{"compound": "Pd2TeSeS2", "space_group": "No. 4", "method": "DFT (r2SCAN)", "DOS within ~0.4 eV of EF [states/eV per atom]": 0.133}
{"compound": "Ni2PtGeSi2", "space_group": "No. 6", "system": "in the CoNi2GeSi2 lattice", "method": "vdW-DF-cx", "DOS within ~0.4 eV of EF [states/eV per atom]": 0.264}
{"compound": "VTi3O8", "space_group": "No. 21", "system": "uniaxial [100] strain of -2%", "method": "DFT (PBE)", "remark": "doubtful", "DOS within ~0.4 eV of EF [states/eV per atom]": 0.274, "spin polarization P close to the Fermi level [%]": 91.32}
{"compound": "Ti3C2Al MAX phase", "method": "DFT (r2SCAN)", "DOS within ~0.4 eV of EF [states/eV per atom]": 0.294}
{"compound": "MoTaN2", "space_group": "No. 174", "system": "uniaxial [11-20] strain of +1%", "method": "DFT (PBE)", "DOS within ~0.4 eV of EF [states/eV per atom]": 0.470, "strain energy per atom [meV atom⁻¹]": 0.999, "uniaxial tensile stress (negative in compression) [GPa]": 2.877}
{"compound": "Nb3TaO8", "space_group": "No. 65", "system": "(001) biaxial strain, ε = +2%", "method": "DFT (PBEsol)", "DOS within ~0.4 eV of EF [states/eV per atom]": 0.435, "average of the two in-plane principal stresses (tension taken as positive) [GPa]": 8.445}
{"compound": "CoNi2GeSi2", "space_group": "Pm", "method": "AM05", "DOS within ~0.4 eV of EF [states/eV per atom]": 0.268}
{"compound": "TaSi2C3", "space_group": "No. 156", "method": "DFT (r2SCAN)", "DOS within ~0.4 eV of EF [states/eV per atom]": 0.190}
{"compound": "NbTaO4", "space_group": "No. 47", "system": "uniaxial [010] strain of -2.4%", "method": "vdW-DF-C09", "DOS within ~0.4 eV of EF [states/eV per atom]": 0.457}
{"compound": "Mn6ScGe6", "space_group": "No. 191", "expt.": "ordered moment = 1.94 μB (for Mn, 300 K, neutron powder diffraction)", "method": "RPBE", "DOS within ~0.4 eV of EF [states/eV per atom]": 0.520, "spin polarization P close to the Fermi level [%]": 6.10, "maximum spin magnetic moment on a single atom [μ_B]": 2.071}
{"compound": "Ni5Co3Si3Ge", "space_group": "No. 6", "method": "DFT (LDA)", "DOS within ~0.4 eV of EF [states/eV per atom]": 0.600}
{"compound": "AgPd6AuSn4", "space_group": "P-3m1", "system": "at 1.5 GPa", "method": "DFT (LDA)", "remark": "doubtful", "DOS within ~0.4 eV of EF [states/eV per atom]": 0.376}
{"compound": "GeSi11", "space_group": "No. 21", "method": "DFT (r2SCAN)", "DOS within ~0.4 eV of EF [states/eV per atom]": 0.333}
{"compound": "Co4GeSi3", "space_group": "No. 4", "system": "at 2.5 GPa", "method": "DFT (PBEsol)", "DOS within ~0.4 eV of EF [states/eV per atom]": 0.385}
{"compound": "CrTa5C6", "space_group": "No. 65", "method": "WC", "DOS within ~0.4 eV of EF [states/eV per atom]": 0.316, "spin polarization P close to the Fermi level [%]": 1.58, "maximum spin magnetic moment on a single atom [μ_B]": 1.998}
{"compound": "anti-Th3P4-type La4Sb3", "system": "uniaxial [111] strain of -2.4%, laterally clamped", "method": "DFT (PBE)", "DOS within ~0.4 eV of EF [states/eV per atom]": 0.931, "strain energy per atom [meV atom⁻¹]": 5.212, "uniaxial tensile stress (negative in compression) [GPa]": -2.191}